DFT results

When As_{Se} (next to 4 Cd) in Cd3Hg3S4Se2 in P3m1 (1 out of 6) is calculated with M06-SX, the theoretical widest band gap in the vicinity of the Fermi level is 0.533 eV and the theoretical energy of the lowest unoccupied state relative to the highest occupied state is 0.000 eV.

When undoped Na3Sn2F6Cl (R-3c) is measured, the band gap is 3.88 eV (UV-vis-NIR diffuse reflectance). When Pb substituting for Na (site 2 of 2) in Na3Sn2F6Cl in R-3c (1 in 6) is calculated with DFT-HSE06, the theoretical widest band gap in the vicinity of the Fermi level is 2.011 eV and the theoretical energy of the lowest unoccupied state relative to the highest occupied state is 0.000 eV.

When C_{Ge} (site 2 of 3) in Ge7Si4Sn3 in R3 (1 out of 14) is calculated with DFT-HSE06, the theoretical widest band gap in the vicinity of the Fermi level is 0.700 eV and the theoretical energy of the lowest unoccupied state relative to the highest occupied state is 0.700 eV.

We ran r²SCAN0 on Cd_{Zn} in magnesium zinc oxide Mg5ZnO6 in R32 (1 out of 4) and found that its theoretical widest band gap in the vicinity of the Fermi level is 5.324 eV and its theoretical energy of the lowest unoccupied state relative to the highest occupied state is 5.324 eV.

When neutral Ga_{In} in ordered In0.5Ga0.5BN2 in I-42m (72 atoms/cell) is calculated with DFT-HSE06, the theoretical widest band gap in the vicinity of the Fermi level is 3.439 eV and the theoretical energy of the lowest unoccupied state relative to the highest occupied state is 3.439 eV.

We ran r²SCAN0 on the cesium silver gold chloride Cs2AgAuCl6 in I4/mmm (remark: doubtful) and found that its theoretical widest band gap in the vicinity of the Fermi level is 2.302 eV.

When Pb substituting for Tl in Cs2TlVSe4 in I-42m (1 in 4) is calculated with HISS (remark: doubtful), the theoretical widest band gap in the vicinity of the Fermi level is 1.758 eV.

Experiment gives undoped B6O13Zn4 (I-43m) a band gap of 5.82 eV (powder, absorption spectroscopy). We ran N12 on Se_{O} (4-fold site) in B6O13Zn4 in I-43m (3.85% Se doping) and found that its theoretical widest band gap in the vicinity of the Fermi level is 3.801 eV and its theoretical energy of the lowest unoccupied state relative to the highest occupied state is 3.801 eV.

When neutral Mg_{Zn} (site 2 of 2) in ordered Mg0.2Hg0.4Zn0.4S in R3m (30 atoms/cell) is calculated with DFT-HSE06, the theoretical widest band gap in the vicinity of the Fermi level is 1.770 eV and the theoretical energy of the lowest unoccupied state relative to the highest occupied state is 1.770 eV.

When the yttrium gallium aluminum nitride YGa2AlN4 in Pmm2 is calculated with OFR2, the theoretical widest band gap in the vicinity of the Fermi level is 1.624 eV and the theoretical energy of the lowest unoccupied state relative to the highest occupied state is 1.624 eV.

We ran DFT-r2SCAN on neutral v_{Al} (site 6 of 6) in Al6BP7 in R3m (56 atoms/cell) (remark: doubtful: the moment doesn't fit the electron count, so bands are partly filled on this k-mesh) and found that its theoretical widest band gap in the vicinity of the Fermi level is 0.255 eV and its theoretical energy of the lowest unoccupied state relative to the highest occupied state is 0.000 eV.

We ran vdW-DF-cx on neutral v_{C} (site 4 of 8) in C8Si7Ti in Cm (32 atoms/cell) and found that its theoretical widest band gap in the vicinity of the Fermi level is 0.741 eV and its theoretical energy of the lowest unoccupied state relative to the highest occupied state is 0.000 eV.

Experiment gives undoped NSc (Fm-3m) a band gap of 0.9 eV. When Cd_{Sc} in rock-salt NSc (1 out of 27) is calculated with DFT-HSE06, the theoretical widest band gap in the vicinity of the Fermi level is 1.125 eV and the theoretical energy of the lowest unoccupied state relative to the highest occupied state is 0.000 eV.

When Y6MoO12 in R-3 is calculated with DFT-HSE06, the theoretical widest band gap in the vicinity of the Fermi level is 3.843 eV and the theoretical energy of the lowest unoccupied state relative to the highest occupied state is 3.843 eV.

When neutral v_{Be} in cesium beryllium bromide CsBeBr3 in C2/m (40 atoms/cell) is calculated with DFT-HSE06, the theoretical widest band gap in the vicinity of the Fermi level is 3.486 eV and the theoretical energy of the lowest unoccupied state relative to the highest occupied state is 1.946 eV.

When P substituting for Sb (site 2 of 4) in Al8As3Sb5 in Pm (1 in 20) is calculated with DFT-PBEsol (remark: doubtful: the cell isn't fully relaxed), the theoretical widest band gap in the vicinity of the Fermi level is 0.736 eV and the theoretical energy of the lowest unoccupied state relative to the highest occupied state is 0.736 eV.